Simulation summary

SrFe2Ta2O9 (space group Cmc21) by r2SCAN -> largest local magnetic moment (spin contribution) 3.960 Bohr magnetons
2H-barium manganite (space group P6_3/mmc), at 3 GPa by PBE (remark: not the ground state) -> largest local magnetic moment (spin contribution) 2.793 Bohr magnetons; vs experiment: BaMnO3 (P63/mmc) at ambient pressure: ordered moment = 1.31 μB (for Mn, 1.7 K, neutron powder diffraction)
rhombohedral AgCrSeTe (space group R3m), +3% biaxial strain in the (0001) plane by PBEsol -> largest local magnetic moment (spin contribution) 3.002 Bohr magnetons, energy difference ΔE with respect to the unstrained lattice 10.68 meV atom⁻¹, average of the two in-plane principal stresses (tension taken as positive) 2.530 GPa
tetragonal BaLaNi2O5 (space group P4/mmm) by r2SCAN -> largest local magnetic moment (spin contribution) 1.380 Bohr magnetons